Q: What does mBEEF give for Ti₂NbAl in P4/mmm (in the unit cell of Ti₂MoAl)?
A: The computed band gap is 0.00 eV.

Q: What does optB88-vdW give for IrNi₇Ge₄ in P3̄m1?
A: The computed band gap is 0.00 eV.

Task: estimate the B3PW91 result for YScCu₂O₄ in P3̄m1 (-3.6% biaxial strain parallel to (0001), zero out-of-plane strain).
Answer: computed band gap 4.14 eV

Q: What does DFT-HSE06 give for Zn₃Se₂Te in I4̄m2 (+3% axial strain along [100] at fixed cross-section)?
A: The computed band gap is 1.82 eV.

Q: What does DFT-PBEsol give for LiSnCl₃ in P1?
A: The computed band gap is 2.97 eV.

Q: What does DFT-HSE06 give for In₁₂C₂P₃N in P1?
A: The computed band gap is 0.00 eV.

Q: What does r²SCAN0 give for AgCu₂AsSO₃ in Cm?
A: The computed band gap is 2.11 eV.

Q: What does MS2 give for Nb₃GeO₆ in P6₃22 (+1.6% biaxial strain parallel to (0001), zero out-of-plane strain)?
A: The computed band gap is 0.00 eV.

Q: What does PBE0@PBE give for WTeO₆ in Cmmm ((100)-plane biaxial strain: +1.6%)?
A: The computed band gap is 3.25 eV.

Task: estimate the evGW0@PBEsol result for Ga₂AlPAs₂ in Imm2.
Answer: computed band gap 2.04 eV

Q: What does DFT-HSE06 give for HgBe₄SSe₄ in R3m?
A: The computed band gap is 1.57 eV.

Q: What does WC give for Cs₂CuIrCl₆ in Fm3̄m?
A: The computed band gap is 0.19 eV.

Task: estimate the HSE06+D3 result for WMo₂S₂Se₄ in Cm ((001)-plane biaxial strain: -3.6%).
Answer: computed band gap 1.44 eV

Q: What does DFT-r2SCAN give for Zr₂W₂N₃ in C2/m (+0.8% [100] uniaxial strain)?
A: The computed band gap is 0.00 eV.

Q: What does DFT (LDA) give for In₂Al₄As₃P₃ in P3m1 (+1.5% biaxial strain parallel to (0001), zero out-of-plane strain) (remark: doubtful: the result may owe much to the strain of another method's geometry)?
A: The computed band gap is 0.77 eV.

Task: estimate the HSEsol result for AgAlPbS₄ in C2.
Answer: computed band gap 1.01 eV

Task: estimate the DFT-PBEsol result for AuTaS₃ in Cmcm (P = 4 GPa).
Answer: computed band gap 0.00 eV

Task: estimate the N12-SX result for C40H60N2O6 in P-1 (at 2 GPa).
Answer: computed band gap 1.68 eV
As measured, C40H60N2O6 (P-1) has an optical gap of 1.91 eV (film, optical absorption).

Task: estimate the r²SCAN+D3(BJ) result for CH₃N₃O₂S in P1̄.
Answer: computed band gap 4.51 eV

Q: What does rSCAN give for AcAuTeO6 in P312 (on the lattice of AcCuTeO6) (remark: doubtful: a missing or small moment may come from starting with too little spin, or none)?
A: The computed band gap is 0.00 eV.

Q: What does rSCAN give for Sn₂NbSe₃Te₃ in P3m1?
A: The computed band gap is 0.00 eV.

Task: estimate the DFT-r2SCAN result for DyInSe2 in R-3m.
Answer: computed band gap 0.00 eV

Q: What does DFT-HSE06 give for Cu₂GeSe₃ in Cc (+2.4% [100]/[010] shear strain)?
A: The computed band gap is 0.50 eV.
In experiments on unstrained Cu2GeSe3 (Cc), the band gap is 0.81 eV (300 K, optical absorption edge).

Q: What does MS1 give for ordered InAs₀.₄P₀.₄Sb₀.₂ in P1 (ordered P1 structure with 44% unlike-atom pairs) (remark: doubtful: the gap is so narrow that the bands may be crossed or inverted)?
A: The computed band gap is 0.13 eV.

Task: estimate the DFT-PBEsol result for Sr5Ba in P4/mmm.
Answer: computed band gap 0.00 eV

Task: estimate the MN12-L result for Sb4SeTe5 in Imm2.
Answer: computed band gap 0.00 eV

Q: What does DFT-HSE06 give for Pb₃CdSe₄ in Amm2 (P = 3 GPa)?
A: The computed band gap is 0.71 eV.

Q: What does MS1 give for Nb₃WTi₂C₆ in P3̄m1?
A: The computed band gap is 0.00 eV.

Task: estimate the PBE0 result for Pb₃CdTe₄ in P4̄3m (in the unit cell of Pb₃ZnTe₄).
Answer: computed band gap 1.26 eV

Q: What does DFT (LDA) give for CCl₃F₃Si in C2/m?
A: The computed band gap is 5.92 eV.

Task: estimate the DFT-r2SCAN result for Ni₅PbSi in P4/mmm.
Answer: computed band gap 0.00 eV

Q: What does DFT-HSE06 give for InYS₂ in P2 (in the unit cell of InBiS₂)?
A: The computed band gap is 0.00 eV.